Q: What does revPBE+D3 give for orthorhombic EuGa2Se4 in Fddd, orthorhombic?
A: The calculated VBM–CBM gap is 0.1 eV.

In the lab, Li2In2GeS6 (Cc) shows a band gap of 3.45 eV.
Q: What does HSE06+D3 give for monoclinic Li2In2GeS6 in Cc, monoclinic?
A: The calculated VBM–CBM gap is 3.0 eV.

When BaMn2As2 (I4/mmm) is measured, the band gap is 0.86 eV (single crystal, infrared transmission).
Task: estimate the B3LYP result for tetragonal BaMn2As2 in I4/mmm, tetragonal (single point on the r2SCAN geometry).
Answer: calculated VBM–CBM gap 1.5 eV

Q: What does revTPSS give for monoclinic TiCl4 in P21/c, monoclinic (remark: it relaxed far from the starting structure)?
A: The calculated VBM–CBM gap is 3.8 eV.

Task: estimate the PBE0 result for monoclinic CsSbSe2 in P21/c, monoclinic.
Answer: calculated VBM–CBM gap 2.6 eV

Task: estimate the revPBE+D3 result for cubic PrAs in Fm-3m, cubic (remark: 4f levels left out).
Answer: calculated VBM–CBM gap 0.0 eV

Q: What does DFT (PBEsol) give for siderite (FeCO3) in R-3c, rhombohedral?
A: The calculated VBM–CBM gap is 0.1 eV.

Q: What does HSE06+D3 give for kalininite (ZnCr2S4) (remark: D3 may have made this false)?
A: The calculated VBM–CBM gap is 1.6 eV.